First-principles data

formula  space group  system  method  remark  mean atomic volume [Å³ per atom]  expt.
C15 TaV<sub>2</sub>  -  -  PBE  -  15.2  volume 15.29 Å³/atom (diffraction)
NiFe  R-3m  -2% [11-20] uniaxial strain  MEAM (force field)  -  11.4  unstrained NiFe (P4/mmm): volume 11.49 Å³/atom (diffraction)
InGa<sub>3</sub>Al<sub>2</sub>P<sub>2</sub>As<sub>4</sub>  P1  -1% [100] uniaxial strain  PBEsol  -  22.6  -
lanthanum oxide iodide  P4/nmm  -  PBE+D3  -  26.3  volume 26.12 Å³/atom (diffraction)
Mo<sub>3</sub>Ir  Pm-3n  +1.2% biaxial strain parallel to (001)  PBEsol  -  15.3  -
ordered Hf<sub>0.5</sub>Zr<sub>0.5</sub>O<sub>2</sub>  P-4m2  -0.8% biaxial strain parallel to (001)  r2SCAN  -  11.0  -
AgCu<sub>2</sub>In  F-43m  at p = 8 GPa  PBE  -  15.0  -
VGe2Sb  R3m  +2.4% biaxial strain in the (0001) plane  PBEsol  -  19.8  -
Zr3TiO8  I-42m  +2% biaxial strain in the (001) plane  rigid-ion Morse (force field)  -  11.6  -
bromargyrite (silver monobromide)  -  -  revPBE+D3(BJ)  -  23.3  volume 24.04 Å³/atom (diffraction)
TiTaO4  P-4m2  -  MACE-MPA-0 (machine-learned potential)  -  10.5  -
CdZnS2  P3m1  -2.4% uniaxial strain along [0001]  PET-OMat-S (machine-learned potential)  -  22.9  -
AgCd  Pm-3m  -  MACE-MPA-0 (machine-learned potential)  -  19.4  volume 18.46 Å³/atom (diffraction)
NaCrP<sub>2</sub>S<sub>7</sub>  C2  -  PBE  -  24.9  -
dimanganese antimonide  P4/nmm  -  SevenNet-l3i5 (machine-learned potential)  not the ground state  16.6  volume 18.17 Å³/atom (diffraction)
Ge3SiC2  P3m1  at 1 GPa  rVV10  -  15.8  -